With PET-OMat-S (machine-learned potential), we obtain for ZrTiSi2 (space group Pmmm) (at 2 GPa) a cell volume per atom of 16.2 Å3/atom.
Calculations on orthorhombic Fe3Co4PtPd4 (space group Pmm2, no. 25) (-1.5% equibiaxial strain in (010)) with EAM (force field) yield a cell volume per atom of 12.7 Å3/atom.
Calculations on cubic columbium (space group Fm-3m, no. 225) with DFT-PBEsol yield a cell volume per atom of 18.1 Å3/atom. In the lab, Nb (Im-3m) shows a volume of 18.07 Å³/atom (diffraction).
With PBE+D3(BJ), we obtain for monoclinic W2Mo2S5Te3 (space group Cm, no. 8) (-0.75% equibiaxial strain in (010)) a cell volume per atom of 20.5 Å3/atom.
With DFT-PBE, we obtain for trigonal ordered In0.5Ga0.5P (space group P3m1, no. 156) (-1.6% equibiaxial strain in (0001)) a cell volume per atom of 23.0 Å3/atom.
With DFT-PBE, we obtain for FeSb2 (space group Pnnm) a cell volume per atom of 20.6 Å3/atom. As measured, FeSb2 (Pnnm) has a volume of 20.94 Å³/atom (diffraction).
With GFN1-xTB (tight binding), we obtain for 4H-carborundum (initial space group P63mc) a cell volume per atom of 11.3 Å3/atom. In experiments on SiC (24-layer polytype, R3m), the volume is 10.37 Å³/atom (diffraction).
With GFN1-xTB (tight binding), we obtain for SnGe (space group F-43m) a cell volume per atom of 28.3 Å3/atom.
Calculations on δ-niobium(III) nitride with RPBE yield a cell volume per atom of 10.9 Å3/atom. Measurements on it find a volume of 10.50 Å³/atom (diffraction).
Calculations on cubic Ti3Fe5 (space group Im-3m, no. 229) with EAM (force field) yield a cell volume per atom of 13.3 Å3/atom.
With DFT-r2SCAN, we obtain for cubic ordered PdIn1.25Ga0.75 (space group P-43m, no. 215) a cell volume per atom of 20.2 Å3/atom.
Calculations on CdZnO2 (space group Cmmm) with DFT-r2SCAN yield a cell volume per atom of 14.7 Å3/atom.
With MACE-MPA-0+D3(BJ) (machine-learned potential), we obtain for rhombohedral ScYO3 (space group R3c, no. 161) a cell volume per atom of 12.9 Å3/atom.
Calculations on monoclinic Ga2Al2As3Bi (space group Pm, no. 6) (ε_[100] = -0.5%, uniaxial) with DFT-PBE yield a cell volume per atom of 25.9 Å3/atom.
Calculations on HfO2 (space group P42/nmc) (at 2 GPa) with DFT-PBE yield a cell volume per atom of 11.2 Å3/atom. In the lab, HfO2 (P21/c) at ambient pressure shows a volume of 11.53 Å³/atom (diffraction).
Calculations on tetragonal NaAgO (space group I4/mmm, no. 139) (initial space group I4/mmm) with DFT (LDA) yield a cell volume per atom of 16.0 Å3/atom. Experimentally, it has a volume of 17.43 Å³/atom (diffraction).